- C9H8INO2S [P-1], at 3 GPa: HSE06+D3(BJ) (remark: without LO-TO splitting) highest-frequency Γ mode without LO–TO splitting 3200 cm-1
- cobalt manganese tantalum oxide (CoMn2TaO6) [P1]: PBEsol (remark: without LO-TO splitting) highest-frequency Γ mode without LO–TO splitting 689 cm-1
- Pt5Cu7 intermetallic [Cmmm]: PBEsol (remark: without LO-TO splitting) highest-frequency Γ mode without LO–TO splitting 226 cm-1
- ScTaPt4Ga2 intermetallic [P-6m2]: MACE-MPA-0 (machine-learned potential) (remark: without LO-TO splitting) highest-frequency Γ mode without LO–TO splitting 220 cm-1
- TiTa2W8 intermetallic [C2/m]: PET-MAD-S 1.6 (machine-learned potential) (remark: without LO-TO splitting) highest-frequency Γ mode without LO–TO splitting 265 cm-1
- lutetium germanide (LuGe3) [Cmcm]: PET-MAD-S 1.6 (machine-learned potential) (remark: without LO-TO splitting) highest-frequency Γ mode without LO–TO splitting 236 cm-1
- CTe2 [Pbcn], at 0.5 GPa: PET-MAD-S 1.6+D3(BJ) (machine-learned potential) (remark: doubtful: it relaxed to a cell whose proportions differ from the given one's by over 8%; without LO-TO splitting) highest-frequency Γ mode without LO–TO splitting 1074 cm-1
- CuPo [F-43m]: HSE06 (remark: without LO-TO splitting) highest-frequency Γ mode without LO–TO splitting 156 cm-1
- CsKLaBiTe4 [P2/m]: PET-OMat-S+D3(BJ) (machine-learned potential) (remark: without LO-TO splitting) highest-frequency Γ mode without LO–TO splitting 145 cm-1
- Y3PdCd2 intermetallic [P-3m1]: MACE-MPA-0 (machine-learned potential) (remark: without LO-TO splitting) highest-frequency Γ mode without LO–TO splitting 140 cm-1
- half-Heusler MgCuSb, (001)-plane biaxial strain: +1.5%: PET-OMat-S (machine-learned potential) (remark: without LO-TO splitting) highest-frequency Γ mode without LO–TO splitting 210 cm-1
- CeFeGa2 intermetallic [Cmcm]: PET-OMat-S (machine-learned potential) (remark: without LO-TO splitting) highest-frequency Γ mode without LO–TO splitting 251 cm-1
- Nb2Rh [Fmmm]: rev-vdW-DF2 (remark: without LO-TO splitting) highest-frequency Γ mode without LO–TO splitting 215 cm-1
- strontium palladium hydride (Sr2PdH4) [I4/mmm]: PET-MAD-S 1.6 (machine-learned potential) (remark: without LO-TO splitting) highest-frequency Γ mode without LO–TO splitting 1717 cm-1
- La4AgPdSn8 intermetallic [Cm]: MACE-MPA-0 (machine-learned potential) (remark: without LO-TO splitting) highest-frequency Γ mode without LO–TO splitting 198 cm-1
- zinc-blende gallium mononitride, -0.8% [110] uniaxial strain: PBEsol (remark: without LO-TO splitting) highest-frequency Γ mode without LO–TO splitting 542 cm-1 [measured: unstrained GaN (F-43m): highest zone-centre phonon = 552 cm⁻¹]
- V6RhPd intermetallic [Pm-3]: MACE-MPA-0 (machine-learned potential) (remark: without LO-TO splitting) highest-frequency Γ mode without LO–TO splitting 197 cm-1
- Ga2BAs2Sb [P3m1]: PET-OMAD-S (machine-learned potential) (remark: without LO-TO splitting) highest-frequency Γ mode without LO–TO splitting 596 cm-1
- Y6In2O [Fm-3m]: PBEsol (remark: without LO-TO splitting) highest-frequency Γ mode without LO–TO splitting 362 cm-1
- ZrCoNi6 intermetallic [P4/mmm]: MACE-MPA-0 (machine-learned potential) (remark: without LO-TO splitting) highest-frequency Γ mode without LO–TO splitting 246 cm-1
- barium tungsten titanium oxide (Ba2WTiO6) [Fm-3m]: PET-OMat-S (machine-learned potential) (remark: without LO-TO splitting) highest-frequency Γ mode without LO–TO splitting 666 cm-1
- barium yttrium oxide (Ba7Y3O2) [Cmmm]: SevenNet-l3i5 (machine-learned potential) (remark: without LO-TO splitting) highest-frequency Γ mode without LO–TO splitting 156 cm-1
- TaMoSi2C4 [P3m1]: SevenNet-0 (machine-learned potential) (remark: without LO-TO splitting) highest-frequency Γ mode without LO–TO splitting 752 cm-1
- MgScBi intermetallic [P4/nmm]: PBEsol (remark: without LO-TO splitting) highest-frequency Γ mode without LO–TO splitting 249 cm-1
- WPtNi2Al4 intermetallic [R3m]: EAM (force field) (remark: without LO-TO splitting) highest-frequency Γ mode without LO–TO splitting 286 cm-1
- TaCoIr intermetallic [P63/mmc]: PBEsol (remark: without LO-TO splitting) highest-frequency Γ mode without LO–TO splitting 246 cm-1
- TaWRhNi5 intermetallic [Amm2]: PBEsol (remark: without LO-TO splitting) highest-frequency Γ mode without LO–TO splitting 290 cm-1
- MnPtPdNi5 [P4/mmm]: PET-OMat-S (machine-learned potential) (remark: without LO-TO splitting) highest-frequency Γ mode without LO–TO splitting 268 cm-1
- AgNCO [R3m]: HSE06 (remark: without LO-TO splitting) highest-frequency Γ mode without LO–TO splitting 2226 cm-1
- ordered Ta0.8Nb0.2W [P4/mmm]: PET-OMat-S (machine-learned potential) (remark: without LO-TO splitting) highest-frequency Γ mode without LO–TO splitting 233 cm-1
- yttrium palladium germanide (YPd5Ge2) [Immm]: PET-OMat-S (machine-learned potential) (remark: without LO-TO splitting) highest-frequency Γ mode without LO–TO splitting 260 cm-1
- Sc5Au3 intermetallic [P4/mmm]: MACE-MPA-0 (machine-learned potential) (remark: without LO-TO splitting) highest-frequency Γ mode without LO–TO splitting 171 cm-1